Formula; Symmetry; Case; Method; Remark; Result; measured
Al2Ga3N4P; R3m; +0.5% equibiaxial strain in (10-10); r2SCAN+D3(BJ); -; "mean density of states in a window of roughly ±0.2 eV centred on EF 0.067 states/eV per atom; ΔE vs. the undeformed cell 0.594 meV atom⁻¹; mean in-plane normal stress in the tension-positive convention 1.633 GPa"; -
NbS; P-6m2; -; DFT (LDA); -; "mean density of states in a window of roughly ±0.2 eV centred on EF 0.578 states/eV per atom; mean Fermi velocity ⟨vF⟩ 5.954 10⁵ m/s"; -
BCuOSe; Cc; under 6 GPa; PBEsol+U; -; calculated band gap 1.8 eV; -
C4HfSiV2; P3m1; -; DFT-PBEsol; without LO-TO splitting; highest-frequency Γ mode without LO–TO splitting 707 cm⁻¹; -
LaPd2Si; R-3m; fixed LaPd2Ga cell; PET-OMAD-S (machine-learned potential); without LO-TO splitting; highest-frequency Γ mode without LO–TO splitting 238 cm⁻¹; -
Br4HgV; C2/m; -; TASK; not the ground state; magnetic moment per atom 0.5 μB per atom; -
LaRuCuB2; I-4m2; -; PET-OMat-S (machine-learned potential); -; formation energy per atom -0.2 eV atom⁻¹; -
C6Si5Sn; Pmm2; -; PET-OMAD-S (machine-learned potential); -; mean atomic volume 11 Å3/atom; -
Al2BGa4Sb7; R3m; -; DFT-r2SCAN; -; formation energy per atom -0.1 eV atom⁻¹; -
Au3SSe3Ta; R3m; -; PET-MAD-S 1.6+D3(BJ) (machine-learned potential); -; mean atomic volume 26 Å3/atom; -
Ir4La4NiPd; C2/m; -; SevenNet-0 (machine-learned potential); -; formation energy per atom -0.6 eV atom⁻¹; -
AgAlCo2; P3m1; -; PBEsol+DMFT; -; "largest long-lived d-shell local moment in the paramagnetic state 1.293 Bohr magnetons; largest instantaneous d-shell moment m_inst 1.777 Bohr magnetons; mass enhancement factor 3.118"; -
Al2NiTi; Cmcm; -; PET-OMat-S (machine-learned potential); without LO-TO splitting; highest-frequency Γ mode without LO–TO splitting 398 cm⁻¹; -
NaGeO6I; P312; -3% biaxial strain in the (0001) plane; AM05; -; calculated band gap 3.0 eV; -
beta-MnNi; -; under uniaxial strain of +1.5% in the [111] direction; MEAM (force field); without LO-TO splitting; highest-frequency Γ mode without LO–TO splitting 313 cm⁻¹; -
AuCuMgSc; F-43m; fixed MgScIrCu cell; DFT-r2SCAN; -; "electron-phonon coupling parameter 0.368; electron mean free path λ (300 K) 7.819 nm"; -
Cu2GaNi2Zr; Imm2; under biaxial strain of +1% in the (001) plane, other dimensions fixed; DFT-r2SCAN; -; lowest zone-center optical phonon frequency (negative if imaginary) 67.73 cm⁻¹; -
Rb2Li4PSb; Pmm2; on the lattice of Cs2Li4PSb; HISS+SOC; -; calculated band gap 1.1 eV; -
NbVW; P-3m1; -; DFT-PBEsol; -; "single-crystal elastic constant C33 285.5 GPa; single-crystal elastic constant C44 63.29 GPa; highest phonon frequency at q = 0 for the cell used in the calculation 274.7 cm⁻¹; mixing enthalpy with respect to P-3m1 V2W and P-3m1 Nb2W 31.04 meV atom⁻¹; Poisson's ratio (Voigt–Reuss–Hill average) 0.398; polycrystalline longitudinal sound velocity 5.008 km s⁻¹"; -
HgO6Ti2Zn; R3; -; DFT (LDA); -; formation energy per atom -2.5 eV atom⁻¹; -
CoMnRhSn; Pmmm; -; optB88-vdW; -; magnetic moment per atom 1.2 μB per atom; CoMnRhSn (F-43m): saturation moment per atom = 1.208 μB (5 K, SQUID magnetometry)
HgMg4S2Se3; R3m; shear strain of +1.2% between the [11-20] and [0001] directions; M06-SX; -; calculated band gap 1.9 eV; -
Cd2Zn3Se3Te2; R3m; -0.5% biaxial strain in the (11-20) plane; Stillinger-Weber (force field); -; mean atomic volume 27 Å3/atom; -
C2Ca; P4_2/mnm; -; rVV10; -; mean atomic volume 17 Å3/atom; C2Ca (P-1): volume = 16.32 Å³/atom (diffraction)